Simulation summary

Task: estimate the r²SCAN0 result for Sb₂Te₃ (antimony telluride) (Pnma, no. 62) (+3% biaxial strain in (100), no Poisson relaxation) (remark: doubtful).
Answer: calculated energy band gap 1.7 eV
Experiment gives unstrained Sb2Te3 (layered quintuple-layer structure, R-3m) a band gap of 0.2 eV (scanning tunneling spectroscopy).

Q: What does GGA-PBEsol give for RuFeAl₂ (P4/mmm, no. 123) (pressure: 4 GPa)?
A: The calculated energy band gap is 0.0 eV.

Task: estimate the HSE06+D3(BJ) result for Cu₄ClI₃ (Cm, no. 8) (pressure: 0.5 GPa).
Answer: calculated energy band gap 2.3 eV

Q: What does GGA-PBE give for LaLuAl₂O₆ (I4̄2m, no. 121)?
A: The calculated energy band gap is 3.9 eV.